DFT results

At the GGA-PBEsol level, trigonal ZrMoN2 in P-3m1 (at 7.5 GPa) shows a unit-cell edge length a of 2.910 Å, a unit-cell parameter c of 5.782 Å, a mass density of 8.428 g/cm3 and a mean nearest-neighbor separation of 2.191 Å.
At the PBE+U level, orthorhombic Sr4NiMoO8 in Cmmm shows a unit-cell edge length a of 5.568 Å, a lattice parameter b of 12.83 Å and a unit-cell parameter c of 5.569 Å.
At the r²SCAN level, trigonal CdSiNSb in P3m1 shows a unit-cell edge length a of 3.881 Å, a unit-cell parameter c of 6.508 Å, a mass density of 5.403 g/cm3, a mean nearest-neighbor separation of 2.075 Å, a minimum first-shell distance around Sb of 2.577 Å and a longest Sb bond length in the first coordination shell of 2.887 Å.
According to r²SCAN, tetragonal NaH2N in I-4 (at 2 GPa) has a unit-cell edge length a of 5.665 Å, a unit-cell parameter c of 10.88 Å, a mass density of 1.484 g/cm3 and a mean nearest-neighbor separation of 1.365 Å. In the lab, NaH2N (Fddd) at ambient pressure shows a density of 1.39 g/cm³ (298 K).
At the DFT-LDA level, Ge3Si5 in Amm2 shows a unit-cell edge length a of 3.880 Å, a lattice parameter b of 7.753 Å, a unit-cell parameter c of 10.95 Å, a mass density of 3.614 g/cm3, a mean nearest-neighbor separation of 2.362 Å and a minimum first-shell distance around Si of 2.350 Å.
At the GGA-PBE level, tetragonal ScPO4 in I-4 shows a unit-cell edge length a of 5.722 Å, a unit-cell parameter c of 8.094 Å, a mass density of 1.754 g/cm3, a mean nearest-neighbor separation of 1.614 Å, a minimum first-shell distance around O of 1.544 Å and a longest O bond length in the first coordination shell of 1.544 Å. As measured, ScPO4 (tetragonal, I41/amd) has a density of 3.7 g/cm³.
At the GGA-PBEsol level, tetragonal TiNiSi2 in P4/mmm shows a unit-cell edge length a of 3.771 Å, a unit-cell parameter c of 3.497 Å, a mass density of 5.434 g/cm3, a mean nearest-neighbor separation of 2.571 Å, a minimum first-shell distance around Si of 2.571 Å and a longest Si bond length in the first coordination shell of 2.666 Å.
At the GGA-PBE level, Cr2SiO4 in Fddd (-1.5% uniaxial strain along [001]) shows a unit-cell edge length a of 5.778 Å, a lattice parameter b of 10.07 Å, a unit-cell parameter c of 10.90 Å, a mass density of 4.104 g/cm3, a mean nearest-neighbor separation of 1.742 Å and a minimum first-shell distance around Si of 1.647 Å. Measurements on Cr2SiO4 (Fddd) find a = 5.701, b = 9.585, c = 11.165 Å (diffraction, on the paper's own axes).
According to GGA-PBEsol, MnP-type FeAs in Pnma has a unit-cell edge length a of 5.382 Å, a lattice parameter b of 3.219 Å, a unit-cell parameter c of 5.960 Å, a mass density of 8.410 g/cm3, a mean nearest-neighbor separation of 2.304 Å and a minimum first-shell distance around As of 2.304 Å. In the lab, it shows a = 5.456, c = 6.031 Å (MnP-type (B31) orthorhombic, 4 K, Pnma setting, neutron powder diffraction, on the paper's own axes) and a density of 7.86 g/cm³.
According to GGA-PBEsol, Ga4InN5 in R-3m (+0.5% biaxial strain in the (0001) plane) has a unit-cell edge length a of 3.060 Å, a unit-cell parameter c of 37.36 Å, a mass density of 7.626 g/cm3, a mean nearest-neighbor separation of 2.145 Å, a minimum first-shell distance around N of 2.119 Å and a longest N bond length in the first coordination shell of 2.274 Å.
At the PBE+U level, orthorhombic NaCoMnO4 in Pmmn shows a unit-cell edge length a of 5.728 Å, a lattice parameter b of 11.46 Å and a unit-cell parameter c of 4.923 Å.
At the r²SCAN level, Ti2TaPd3Ge3 in Amm2 (+3% biaxial strain in the (100) plane) shows a unit-cell edge length a of 3.626 Å, a lattice parameter b of 11.68 Å, a unit-cell parameter c of 6.789 Å, a mass density of 9.400 g/cm3, a mean nearest-neighbor separation of 2.582 Å and a minimum first-shell distance around Pd of 2.493 Å.